Computed values

Compound	Space group	Case	Theory	Remark	Result	experiment
indium bismuthide	P4/nmm	Pb substitutional on In, sublattice concentration 1/16	rev-vdW-DF2	-	density of states within about 0.4 eV of the Fermi energy 0.394 states/eV per atom	-
Nowotny–Juza lithium zinc phosphide	-	-	PBE	-	a-axis length 5.749 Å; ρ 3.610 g/cc; average nearest-neighbor distance ⟨dNN⟩ 2.490 Å; average distance d_avg from Zn to the 4 nearest atoms 2.490 Å	a = 5.779 Å (MgAgAs type)
ordered AlP0.25As0.75	Pmm2	-	LDA	doubtful	hole eff. mass (directional harmonic avg.) 0.243 mₑ	-
AgCuAl2O4	P-6m2	neutral vacant Ag site, 32-atom cell, chemical potentials of the pure elements	PBE	-	ΔEf 0.70 eV	-
PtCdAl4(11-20) slab	R-3m	4.3 Å slab	PBEsol	-	work function Φ 4.24 eV	-
TiNb2TaSi4	Pmm2	neutral Si on the Ti site, 32-atom cell, chemical potentials of the pure elements	optB88-vdW	doubtful: it includes the strain energy of another functional's geometry	ΔEf 2.17 eV	-
HgZnS2	P63mc	(10-10) surface, 3.4 Å film	PET-OMat-S (machine-learned potential)	-	specific surface energy 0.16 J/m²	-
InGaPSb(11-20) slab	R3m	4.3 Å slab	MACE-MPA-0 (machine-learned potential)	-	specific surface energy 0.27 J/m²	-
Ga2Al3P3As2	Imm2	neutral Ga on the As site, supercell size: 30 atoms	PBE	doubtful: the moment doesn't fit the electron count, so bands are partly filled on this k-mesh	net magnetic moment of the simulation cell (spin only) 1.652 μB; maximum spin magnetic moment on a single atom 0.268 μB	-
HfTi2N3	I4/mmm	B substituting for N (next to 4 Hf and 2 Ti), 1 in 15	PBEsol	-	substitution energy 3.35 eV	-
PdNiSi2	Pmn21	-	PBE	-	mean atomic volume 13.8 Å³ per atom	-
CaGa3Si	I4mm	-	PBE	-	ρ 4.512 g/cc; average nearest-neighbor distance ⟨dNN⟩ 2.672 Å; a-axis length 4.513 Å; unit-cell edge length c 10.02 Å; average distance d_avg from Ga to the 5 nearest atoms 2.673 Å; average distance d_avg from Si to the 5 nearest atoms 2.547 Å	-
nickel tungstate	P2/c	-	r2SCAN	not the ground state	a-axis length 4.583 Å; b-axis length 5.661 Å; unit-cell edge length c 4.903 Å	a = 4.599, b = 5.664 Å (monoclinic wolframite, 300 K, powder XRD, on the paper's own axes)
AlInGa6Sb8	F-43m	-	r2SCAN	-	CBM effective mass 0.03 mₑ	-
ordered Na2Se0.5S0.5	P4/mmm	-	r2SCAN	-	theoretical energy gap 2.84 eV	-
CoCu2	C2/m	-	MEAM (force field)	-	softest optical mode frequency at q = 0 (negative if unstable) 104.8 cm^-1	-